Q: What does AM05 give for Mn4Fe2GeSi (P-4m2) (at 4 GPa) (remark: doubtful)?
A: The calculated bandgap energy is 0.00 eV.

Task: estimate the HSEsol result for Al₂CaB₂O₇ (R32, no. 155) (P = 2 GPa).
Answer: calculated lowest direct bandgap 6.516 eV

Q: What does PBEsol give for RbTlIn2Cl4 (P2/m) (+1.2% biaxial strain in the (010) plane)?
A: The elastic strain energy is 0.806 meV atom⁻¹ and the average in-plane normal stress (+ tensile, − compressive) is 0.331 GPa.

Task: estimate the PBEsol result for ZnCuLa₂ (Pmm2, no. 25).
Answer: B0 48 GPa

Q: What does PBEsol give for Sr3TiAl2O9 (P-3m1)?
A: The lowest optical phonon frequency at Γ (imaginary shown as negative) is 125.8 1/cm.

Q: What does GFN1-xTB (tight binding) give for GeSi7 (P3m1) (-1% biaxial strain in the (10-10) plane)?
A: The elastic strain energy is 2.388 meV atom⁻¹ and the average in-plane normal stress (+ tensile, − compressive) is -1.738 GPa.

As measured, Mg2SiO4 (Pnma) has a volume of 10.37 Å³/atom (diffraction).
Task: estimate the vdW-DF2 result for Mg2SiO4 (P-3m1).
Answer: mean atomic volume 11.0 A^3/atom

Q: What does MACE-MPA-0 (machine-learned potential) give for Co₂PtSi₂ (P4/mbm, no. 127)?
A: The mean atomic volume is 11.9 A^3/atom.

Task: estimate the HSE06 result for Pt₂Ru₄WTa (I4/mmm, no. 139).
Answer: second-order elastic constant C33 499.9 GPa, second-order elastic constant C44 272.9 GPa, Voigt-Reuss-Hill Poisson ratio ν_VRH 0.240, speed of sound (longitudinal, polycrystalline) 6.049 km s⁻¹, transverse wave speed cT in a polycrystalline solid 3.536 km s⁻¹ and Debye temperature from elastic constants 480.4 K

Task: estimate the SG4 result for La₂CaSbN (P4/mmm, no. 123).
Answer: mean atomic volume 24.3 A^3/atom

Task: estimate the PBEsol result for W₂NbMoC₂ (Pm, no. 6).
Answer: B0 297 GPa

Task: estimate the PET-OMat-S (machine-learned potential) result for pyrite-type MgSe₂.
Answer: heat of formation -0.83 eV atom⁻¹

Task: estimate the HISS result for AgPt₂Ru (P4/mmm, no. 123).
Answer: calculated bandgap energy 0.00 eV

Q: What does BEEF-vdW give for YCaSe₂ (R3̄m, no. 166)?
A: The basal-plane ρλ is 16.37 10⁻¹⁶ Ω m² and the (ρλ)_c is 28.53 10⁻¹⁶ Ω m².

Task: estimate the LDA result for AlWO₄ (Cmmm, no. 65).
Answer: DOS within ~0.2 eV of EF 0.223 states/eV per atom

Task: estimate the LDA result for AlCo₄Nb (F4̄3m, no. 216) ([001] axis strained uniaxially by -0.75%).
Answer: mean atomic volume 11.4 A^3/atom